Computed values

Within PBE0, potassium fluoride [Fm-3m] is found to have an electronic permittivity of 1.87. When it is measured, the electronic permittivity is 1.85.

Within PBEsol, cubic lead fluoride (at the r2SCAN geometry) (remark: on the structure from r²SCAN) is found to have an electronic permittivity of 3.39. In experiments on it, the electronic permittivity is 2.9 (fluorite, approximate value).